DFT results

Task: estimate the r2SCAN meta-GGA result for the nonpolar orthorhombic Pbcn polymorph of HfO2 at an Te cation fraction of 6.25% (stress-free, Hf30Te2O64 SQS supercell, one configuration) (remark: not checked against measurements).
Answer: smallest of the three pseudocubic lattice parameters 4.933 Å, median of the three pseudocubic lattice parameters 5.239 Å and longest cell edge in the pseudocubic setting 5.736 Å

Task: estimate the transition-state theory on optB88-vdW//r2SCAN+rVV10 result for the reaction HfCp2Cl2 → C10H9Cl2Hf* + H* (by C-H scission; HfCp2Cl2 = dichlorobis(cyclopentadienyl)hafnium) on clean copper (111) surface (10 Pa gas pressure, 0.88 nm² cell) (remark: r2SCAN+rVV10 missed its lab check on sticking probabilities).
Answer: Arrhenius activation energy E_a with the adsorbed state as initial state, T = 250 °C 1.44 eV, common logarithm of the forward reaction rate coefficient (per second, from the adsorbed state) at 250 °C -1.8, base-10 logarithm of the reverse rate coefficient in s⁻¹ at 250 °C 5.5 and base-10 logarithm of the reactive sticking coefficient, 250 °C -10.9

Q: What does transition-state theory on HSE06-D3(BJ)//r2SCAN+rVV10 give for the reaction O-H* + RuCpEt(CO)2 → O-Ru(C5H5)(CO)2* + C2H6 (RuCpEt(CO)2 = dicarbonyl(cyclopentadienyl)(ethyl)ruthenium) on a-TiO2 (4.1 OH/nm²) (10 Pa gas pressure, 1.46 nm² cell) (remark: not checked against measurements; one patch of a glass that a learned potential made)?
A: The k_B T² d ln k_des/dT for the gaseous product at 250 °C is 0.26 eV and the lg(k_des/s⁻¹) for gaseous product desorption, T = 250 °C is 11.8.

Task: estimate the DFT (PBEsol) result for oxygen-deficient Al-doped rutile TiO2 (2 Ti-site Al and 1 O vacancy in 16 f.u.) (most energetically favorable configuration examined, (110) film with +1% biaxial misfit strain, symmetry Cm, ideal rutile parent-cell axes a ≤ b, constant-strain monodomain response at 0 K) (remark: the same calculation in r2SCAN+rVV10 missed its lab check; the rutile cell can't hold a distortion that may lower it; for one orientation of the dopants; the cell is polar, so this may be a frozen ferroelectric's response; undoped rutile TiO2 comes out much too soft).
Answer: minimum principal static relative permittivity 71.4, middle eigenvalue of ε_static 148 and max. principal static k-value 149

Q: What does B3LYP-D4/C-PCM give for the TS2 structure on the Al–O cleavage pathway of Al(OH)F(H2O)-OAl(OH)2(H2O) (a molecular model of Al2O3) reacting with HCl in water (3 further explicit waters, etchant at 1 mol/L, its parts already together, a path on which the metal first binds the new group; at this point: Al-O breaks)?
A: The Al(central)–O(leaving) bond length is 3.215 Å and the magnitude of the imaginary vibrational frequency is 43 1/cm.

Experimentally, Sn6Au4K (Fddd) has a = 8.709, b = 10.028, c = 24.157 Å (293 K, diffraction, on the paper's own axes).
Task: estimate the r2SCAN meta-GGA result for Sn6Au4K in Fddd, No. 70 (lattice parameters a < b < c).
Answer: a 8.819 Å, b lattice parameter 10.100 Å and lattice parameter c 24.397 Å

Task: estimate the transition-state theory with Eckart tunneling on PBE0-D3(BJ)//ωB97X-D3(BJ) result for the gas-phase abstraction Ru(CH2CHCHCH2)(PhEt) + Cl → Ru(cyclo[C(CH2CH2)CHCHCHCHCH])(CH2CHCHCH2) + HCl (PhEt: ethylbenzene) (remark: not checked against measurements; the pair may be trapped as a complex).
Answer: log₁₀[k_∞(100 °C)/(cm³ molec⁻¹ s⁻¹)] -9.4, log₁₀[k_∞(200 °C)/(cm³ molec⁻¹ s⁻¹)] -9.6, log₁₀[k_∞(300 °C)/(cm³ molec⁻¹ s⁻¹)] -9.8 and log₁₀[k_∞(400 °C)/(cm³ molec⁻¹ s⁻¹)] -10.1

Q: What does ωB97M-V//ωB97X-D3(BJ) give for I loss from CF2ClI⁺ to give CF2Cl⁺ in the gas phase (remark: not checked against measurements)?
A: The dissociation energy at 0 K is 0.40 eV.

Q: What does PBE0-D3(BJ)//ωB97X-D3(BJ) give for the gas-phase dissociative electron attachment e⁻ + SiCpH2 → SiCpH⁻ (rearranged) + H (remark: not checked against measurements)?
A: The 0 K thermochemical threshold energy is 1.60 eV.

Task: estimate the PBE0-D3(BJ)//ωB97X-D3(BJ) result for the gas-phase EI fragmentation pathway GaHF + e⁻ → GaH + F⁺ + 2e⁻ (remark: not checked against measurements).
Answer: 0 K thermochemical threshold energy 21.43 eV

Task: estimate the r2SCAN-D4/SMD//B3LYP-D4 with no outer waters and a literature proton hydration energy result for the aqueous equilibrium C4H4O4 ⇌ C4H3O4⁻ + H⁺ (ligand, in any protonation state: maleate) (remark: the same calculation in ωB97M-V/SMD missed its lab check; the method's mean absolute error on like measurements is 3.4 log units).
Answer: acid dissociation constant (pKa) at 25 °C 3.1

Q: What does rev-vdW-DF2 give for an ordered monolayer of the carboxylic acid C7H6O2 (R-COOH → RCOO* + H*, R = phenyl, H* on a surface anion) on Al2O3(0001) (α phase, clean surface) (2-molecule cell, 3.41 molecules/nm²) (remark: not checked against measurements)?
A: The average reaction energy per adsorbate (uncoated surface and gas as reference, negative = favourable) is -2.65 eV and the grafting energy per unit area from the vapour onto the ungrafted surface (negative = favourable) is -9.0 eV/nm².

Q: What does r2SCAN+rVV10 give for Si(110):H, one H on each top Si atom, after substituting Cl for 7.2 H per nm² (surface unit cell of 1.25 nm²)?
A: The back-bond scission count per cell is 0.0.

Q: What does HSE06 on r2SCAN geometries give for a Ga atom (bonded to 4 O; 1.72 Å from the defect) at an O vacancy (charge +2; the missing O was bonded to 3 Ga; nearest metals Ga at 1.7 Å, Ga at 2.1 Å, Ga at 2.2 Å, Ga at 2.4 Å and Ga at 3.2 Å) in a-InGaO (In:Ga = 1:5) (remark: such values missed their lab check; a learned potential made the glass)?
A: The ⁷¹Ga quadrupolar coupling constant C_Q is -17.3 MHz.

Q: What does HSE06+D3(BJ)//r2SCAN+rVV10 give for Cu 4-mer on clean Ge(100) reconstructed p(2×2) with buckled dimers (prior to any reaction with the substrate) (remark: the same calculation in r2SCAN+rVV10 missed its lab check; may include a change of the surface itself; an atom lies within the surface)?
A: The energy of the heaped or upright form less the flat-lying form is 0.13 eV.

Q: What does r2SCAN+rVV10 give for one Ir atom on a perfect, vacancy-free 1T-TiS2 ML sheet (freestanding) (at its landing site)?
A: The QTAIM charge of Ir is 0.00 e, the minimum Ir–S separation is 2.21 Å and the minimum Ir–Ti separation is 2.73 Å.

Task: estimate the DFT (PBEsol) result for polar orthorhombic (Pca21) ZrO2 with Ca on 3.12% of the cation sites and compensating vacancies on 1.56% of the O sites (clamped to the polar phase's (001) plane at +3% biaxial strain, in its own lowest orientation, one quasi-random Zr31CaO63 cell) (remark: not checked against measurements).
Answer: energy relative to the polar orthorhombic Pca2_1 film -22.7 meV per formula unit

Task: estimate the DFT (PBEsol) result for a germanium-vacancy complex (GeTi–VTi) in hcp Ti (lowest-energy structure on the migration pathway) (remark: a rival form or path lies close; this method missed its lab check).
Answer: lowest principal elastic dipole moment (positive sign: defect expands the lattice) -11.0 eV, intermediate eigenvalue of the elastic dipole tensor (positive for lattice expansion) -8.4 eV and P_1 (elastic dipole principal values ordered P_1 ≥ P_2 ≥ P_3, positive for dilatation of the crystal) -6.1 eV

Task: estimate the transition-state theory on r2SCAN+rVV10 result for one HF molecule in phosphosilicate glass with one P to eight Si (modelled as Si32P4O74) (at one cell's bottleneck, centred 2.12 Å from the nearest atom of the undisturbed glass, closest contact H to O 1.96 Å) (remark: not checked against measurements; the glass is a bond-switching model; a lower path may be missing; uncertain by an order of magnitude or more; a real film may be far more permeable).
Answer: log10 of that cell's dilute-gas permeability in mol/(m s Pa) at 200 °C -13.9, log10 of that cell's dilute-gas permeability in mol/(m s Pa) at 400 °C -14.0 and log10 of that cell's dilute-gas permeability in mol/(m s Pa) at 900 °C -14.1

Q: What does r2SCAN+rVV10 give for the reaction O-Hf(C5H5)(NMe2)2* + H2O → O-Hf(C5H5)(NMe2)(OH)* + HNMe2 (co-reactant's ligand exchange; following O-H* + HfCp(NMe2)3 → O-Hf(C5H5)(NMe2)2* + HNMe2; the grafted Hf is bonded to one O of the surface) on silanol-terminated SiO2(101) in the α-cristobalite structure, α_OH = 4.9 OH/nm² (single silanols only) (surface cell area 1.63 nm²)?
A: The d(Hf-O) of the new bond, product is 1.95 Å and the d(H-O) of the new bond, product is 0.98 Å.

Task: estimate the CCSD(T)//ωB97X-D3(BJ) result for the dissociative attachment of a free electron to GaBr2 (gas phase, products GaBr⁻ and Br) (remark: not checked against measurements).
Answer: 0 K thermochemical threshold energy 1.16 eV

Q: What does r2SCAN+rVV10 give for a Pca2_1 Hf0.5Zr0.5O2 (001) slab in vacuum (6 cation layers) (polar axis c, Hf and Zr in alternate planes, at +1.5% biaxial strain, with 1 × (OH⁻ added on the positive face and H⁺ added on the negative face) per 27 Å² cell) (remark: not checked against measurements)?
A: The effective coordination number in cation layer 1, counted from the positively polarized surface is 5.5, the effective coordination number in cation layer 2, counted from the positively polarized surface is 6.8, the effective coordination number in cation layer 3, counted from the positively polarized surface is 6.7, the effective coordination number in cation layer 4, counted from the positively polarized surface is 6.8, the effective coordination number in cation layer 5, counted from the positively polarized surface is 6.5 and the effective coordination number in cation layer 6, counted from the positively polarized surface is 5.6.

Task: estimate the ωB97X-D3(BJ) result for the gas-phase protolysis SiH2I2 + N2H4 → SiHI2NHNH2 + H2.
Answer: activation entropy ΔS‡ at 298 K and 1 bar for the singlet pathway from isolated reactants -164.1 J/(mol K) and change in zero-point energy on going from the free reactants to the singlet transition state -7.8 kJ/mol

Q: What does r2SCAN meta-GGA give for cobalt interstitial migration in HfN in Fm-3m, No. 225?
A: The QTAIM charge of Co in the ground-state configuration is -1.51 e, the magnetic moment of Co in the lowest-energy state is 0.0 μ_B, the defect-induced volume change upon relaxation, lowest-energy state is 20.6 Å³, the shortest Co-N distance in the lowest-energy state is 1.80 Å and the shortest Co-Hf distance in the lowest-energy state is 2.29 Å.

Q: What does DFT-LDA give for wz-AlN:In,Lu with 4.17% In and 4.17% Lu as percentages of all cation sites (stress-free, Al44In2Lu2N48 SQS supercell, one configuration, monodomain) (remark: not checked against measurements)?
A: The e33 piezoelectric coefficient is 1.69 C m⁻², the e31 piezoelectric coefficient is -0.67 C m⁻², the e15 piezoelectric coefficient is -0.36 C m⁻² and the thin-film piezoelectric stress constant e31,f (clamped) is -1.25 C m⁻².

Task: estimate the PBE0-D3(BJ) result for gaseous AsMe2(CF3).
Answer: permanent dipole moment 2.60 D, energy of the highest-lying occupied molecular orbital -7.45 eV, calculated HOMO–LUMO gap 7.12 eV, zero point energy 232.1 kJ/mol, S°(298 K) 392 J/(mol K) and harmonic wavenumber of the strongest infrared band 1142 1/cm

Task: estimate the optB86b-vdW on r2SCAN geometries result for molybdenum interstitial migration in WN in Pm-3m, No. 221 (remark: not checked against measurements; a lower path may be missing).
Answer: barrier to long-range 3D migration 5.40 eV and transition-state solution energy of Mo, highest saddle, vs. elemental bulk Mo 5.55 eV

Q: What does DFT (PBEsol) give for interstitial N at the (211) twin boundary in θ-CuAl2 (1 solute atom per 0.74 nm²) (remark: not checked against measurements)?
A: The E_seg at the most stable site, relative to a bulk CuAl2 interstitial site (negative = bound) is -0.24 eV.

Task: estimate the r2SCAN meta-GGA result for oxygen vacancy (V_O) close to the interface between amorphous Al2O3 and amorphous InGaZn4O7 (2.2 angstroms inside the InGaZn4O7 (amorphous) from interface 1) (remark: one site in one model; a metastable level in HSE06; the glass itself may hold the carrier; a lower structure may be missing; the same calculation in HSE06 missed its lab check).
Answer: trap energy E_T − E_V for the +2/+1 transition, with respect to the a-InGaZn4O7 valence band 1.25 eV

Q: What does PBEsol on r2SCAN+rVV10 geometries give for a proton bound to O at the 180° domain wall on (010) in polar orthorhombic (Pca21) Hf0.5Zr0.5O2 (with the tetragonal pattern kept and the polar layers in register, cations ordered in planes that alternate along c, charge +1, defect at (0.25, 0.75, 0.25) of the non-polar parent's cell, 3-fold O site, one defect per 53 Å² of wall, wall moving with oxygen staying in its cation tetrahedron) (remark: not checked against measurements)?
A: The domain-wall propagation barrier in the absence of the defect, at equal wall area is 0.127 eV.

Task: estimate the DFT (PBEsol) result for chlorine in an interstitial position (Cl_i) in HfAl3 in I4/mmm, No. 139 (TiAl3 prototype, Pearson symbol tI8) (remark: not checked against measurements; a host atom left its site as it relaxed; may not be converged with the cell's size).
Answer: formation energy above that of the most favorable Cl site, at the Al-rich extreme where the formation energy of a native defect falls to zero 1.74 eV, formation energy above that of the most favorable Cl site, at the Hf-rich extreme where the formation energy of a native defect falls to zero 2.02 eV and defect formation energy relative to the lowest-energy Cl site, with chemical potentials halfway between their extremes 1.65 eV

Q: What does r2SCAN-D4//ωB97X-D3(BJ) give for the gas-phase dissociative ionization e⁻ + Zn(OSiH3) → Zn + SiH3O⁺ (rearranged) + 2 e⁻ (remark: not checked against measurements)?
A: The 0 K thermochemical threshold energy is 8.50 eV.